Simulation summary

1. orthorhombic Ge2As2O [Cmc21]: optB86b-vdW volume 21.0 Å³/atom
2. two-layer pseudowollastonite (CaSiO3), +2% isotropic strain within the (001) plane: rigid-ion Morse (force field) volume 13.7 Å³/atom; vs measured: unstrained CaSiO3 (C2/c): volume = 13.27 Å³/atom (diffraction)
3. monoclinic K4H2ClBr [P2/m], -1.5% isotropic strain within the (001) plane: r2SCAN+D4 volume 27.6 Å³/atom
4. Ca4N2BrI [R-3m]: DFT-r2SCAN volume 21.6 Å³/atom